Simulation summary

* tetragonal In3Ga2 (space group I4/mmm, no. 139), magnesium replacing indium (Mg_In) (12-fold site), 1 of 15 replaced: DFT-PBE lattice parameter along the a axis 3.298 Å, c-axis length 21.64 Å, average bond length at the dopant site (12 nearest neighbors) 3.312 Å, relative change in mean atomic volume -1.199 %
* cubic Cd4SnSiO8 (space group F-43m, no. 216), aluminum replacing cadmium (Al_Cd), dopant: Al, 12.5%: DFT-PBE lattice parameter along the a axis 8.990 Å, average bond length at the dopant site (6 nearest neighbors) 2.011 Å, relative change in mean atomic volume -3.152 %
* orthorhombic Fe2Pt3PdNi2 (space group Cmmm, no. 65), gold replacing platinum (Au_Pt) (next to 4 Fe, 4 Ni and 4 Pt), dopant: Au, 16.7%: DFT-PBE lattice parameter along the a axis 7.371 Å, b-axis length 7.711 Å, c-axis length 3.900 Å, average bond length at the dopant site (12 nearest neighbors) 2.727 Å, relative change in mean atomic volume 0.977 %
* hexagonal TlScS2 (space group P63/mmc, no. 194), tin replacing scandium (Sn_Sc), doped at 1 in 8, biaxially strained by +1% in the (0001) plane: DFT-PBEsol lattice parameter along the a axis 3.766 Å, c-axis length 14.70 Å, average bond length at the dopant site (6 nearest neighbors) 2.647 Å, relative change in mean atomic volume 0.371 %
* monoclinic WMoSe4 (space group C2/m, no. 12): r2SCAN+D3(BJ) lattice parameter along the a axis 26.68 Å, b-axis length 3.302 Å, c-axis length 5.720 Å, volumetric mass density 8.039 g/cm3, mean distance to the closest neighbouring atom 2.526 Å, β (conventional cell) 102.4 deg
* A15 Ta3Si (space group Pm-3n): DFT-PBE lattice parameter along the a axis 5.123 Å
* monoclinic zirconium trialuminide (ZrAl3) (space group C2/m, no. 12), cadmium replacing aluminum (Cd_Al) (site 3 of 3), 1 of 24 replaced: DFT-PBE lattice parameter along the a axis 5.710 Å, b-axis length 5.711 Å, c-axis length 9.128 Å, average bond length at the dopant site (12 nearest neighbors) 2.960 Å, relative change in mean atomic volume 1.161 %
* rhombohedral NaLiTa2O6 (space group R3, no. 146): DFT-PBE lattice parameter along the a axis 5.399 Å, c-axis length 13.89 Å
* rhombohedral BiSbSe2Te (space group R3m, no. 160), iodine replacing tellurium (I_Te), 1 of 7 replaced: r2SCAN+D3(BJ) lattice parameter along the a axis 4.220 Å, c-axis length 29.52 Å, average bond length at the dopant site (3 nearest neighbors) 3.207 Å, relative change in mean atomic volume 1.586 %
* monoclinic Ga3AsP2 (space group P21, no. 4), tin replacing gallium (Sn_Ga) (site 2 of 3), 1 of 12 replaced: DFT-PBEsol lattice parameter along the a axis 3.976 Å, b-axis length 6.403 Å, c-axis length 10.31 Å, average bond length at the dopant site (4 nearest neighbors) 2.558 Å, relative change in mean atomic volume 2.747 %
* NaMgSb (space group Cmc21): DFT (r2SCAN) lattice parameter along the a axis 4.760 Å, b-axis length 8.241 Å, c-axis length 9.909 Å, volumetric mass density 2.889 g/cm3, mean distance to the closest neighbouring atom 2.905 Å, average distance from Sb to its 3 nearest neighbors 2.775 Å
* marcasite-type ruthenium diantimonide: DFT-PBE lattice parameter along the a axis 6.019 Å, b-axis length 6.743 Å, c-axis length 3.223 Å [experimental value: a = 5.951, b = 6.674, c = 3.179 Å (diffraction, on the paper's own axes)]
* MoSSe, two-dimensional structure: DFT-PBE lattice parameter along the a axis 3.249 Å, thickness excluding van der Waals radii 3.234 Å
* monoclinic NaSb (space group P21/c, no. 14): DFT (r2SCAN) lattice parameter along the a axis 6.790 Å, b-axis length 6.334 Å, c-axis length 12.48 Å, volumetric mass density 4.029 g/cm3, mean distance to the closest neighbouring atom 3.048 Å, β (conventional cell) 117.2 deg [experimental value: a = 6.8, b = 6.34, c = 12.48 Å (experimental cell quoted from Crystal Structures 1, on the paper's own axes), density 4.03 g/cm³ (monoclinic, calculated density)]
* monoclinic Fe8CoNi7 (space group P2/m, no. 10): DFT-PBEsol lattice parameter along the a axis 4.297 Å, b-axis length 4.947 Å, c-axis length 8.211 Å, β (conventional cell) 99.87 deg
* defect chalcopyrite cadmium gallium selenide (space group I-4, no. 82), +3% biaxial strain in the (001) plane: DFT-PBEsol lattice parameter along the a axis 5.897 Å, c-axis length 10.40 Å [experimental value: unstrained CdGa2Se4 (defect chalcopyrite, I-4): a = 5.743, c = 10.73 Å (298 K)]
* trigonal TaSiC2 (space group P3m1, no. 156), gallium replacing silicon (Ga_Si), 1 of 9 replaced: DFT-PBEsol lattice parameter along the a axis 3.221 Å, c-axis length 5.480 Å, average bond length at the dopant site (4 nearest neighbors) 2.064 Å, relative change in mean atomic volume 0.967 %
* Ta2Nb3N5 (space group P-6m2), Mo substituting for Ta, 1 in 8: DFT (r2SCAN) lattice parameter along the a axis 2.943 Å, c-axis length 14.38 Å, average bond length at the dopant site (6 nearest neighbors) 2.209 Å, relative change in mean atomic volume -0.372 %
* monoclinic SnGe3Si2N8 (space group Pm, no. 6): DFT-PBE lattice parameter along the a axis 8.042 Å, b-axis length 3.097 Å, c-axis length 8.139 Å, volumetric mass density 4.752 g/cm3, mean distance to the closest neighbouring atom 1.811 Å, β (conventional cell) 119.5 deg
* cubic HfZrMo4 (space group F-43m, no. 216), tungsten replacing molybdenum (W_Mo), dopant: W, 6.25%: DFT-PBEsol lattice parameter along the a axis 7.513 Å, average bond length at the dopant site (6 nearest neighbors) 2.664 Å, relative change in mean atomic volume -0.020 %
* Sn2Ge2SeTe3 (space group Pm), In substituting for Sn (8-fold site), 1 in 8: r2SCAN+rVV10 lattice parameter along the a axis 4.639 Å, b-axis length 4.184 Å, c-axis length 11.84 Å, average bond length at the dopant site (8 nearest neighbors) 3.285 Å, relative change in mean atomic volume -0.874 %
* D019 ZrNi3 (space group P63/mmc), Hf substituting for Zr, 16.7% Hf: DFT (r2SCAN) lattice parameter along the a axis 5.260 Å, c-axis length 4.268 Å, average bond length at the dopant site (12 nearest neighbors) 2.649 Å, relative change in mean atomic volume -0.320 %
* orthorhombic Sn2GeSi (space group Pmm2, no. 25), arsenic replacing tin (As_Sn) (next to 2 Ge and 2 Sn), 6.25% As-doped, +0.5% (001) epitaxial strain ({001} in tetragonal indexing): DFT (LDA) lattice parameter along the a axis 4.213 Å, b-axis length 4.266 Å, c-axis length 5.962 Å, average bond length at the dopant site (4 nearest neighbors) 2.593 Å, relative change in mean atomic volume -0.646 %
* germanium diselenide (GeSe2), zirconium replacing germanium (Zr_Ge) in a sheet, 1 of 12 replaced: DFT-PBEsol lattice parameter along the a axis 3.579 Å, thickness excluding van der Waals radii 3.284 Å, average bond length at the dopant site (6 nearest neighbors) 2.677 Å, change in the in-plane area per atom 0.512 %